Formula  Symmetry  Case  Functional  Remark  Result  experiment
Sb4SeS  Pc  -  DFT (PBEsol)  -  density of electronic states g(E) within roughly 0.4 eV on either side of the Fermi level 0.474 states/eV per atom  -
ordered Na0.5Li0.5S  P63/mmc, no. 194  (0001) plane strained biaxially by +0.75%  r2SCAN meta-GGA  -  V/N 19.6 Å³ per atom  -
tetragonal germanium(IV) oxide  -  uniaxially strained by -0.8% along [100]  GW (G0W0@PBEsol)  -  calculated direct band gap 3.700 eV  unstrained GeO2 (rutile, P42/mnm): band gap 4.6 eV (single crystal, spectroscopic ellipsometry)
AgO2Y  P-6m2, no. 187  initial space group P3m1  WC  -  formation energy -2.12 eV per atom  -
Ce2Ru3Pt3B4  P6/mmm  +1.5% uniaxial strain along [0001]  DFT (PBEsol)  -  energy relative to the unstrained structure 1.505 meV per atom; axial stress under uniaxial loading (tensile positive) 1.109 GPa  -
Mn2O4Sr  C2/c, no. 15  -  DFT (PBE)  doubtful  electron band mass 1.69 m_e  -
CaFe2Nb2O9  Cmc21, no. 36  -  PBE+U  -  magnetic moment per atom 0.00 μB/atom  -
ordered WSe1.75Te0.25  P3m1, no. 156  (0001) plane strained biaxially by +1%  PBE+D3(BJ)  -  lattice strain Δd/d0 of the (0001) planes -0.387 %  -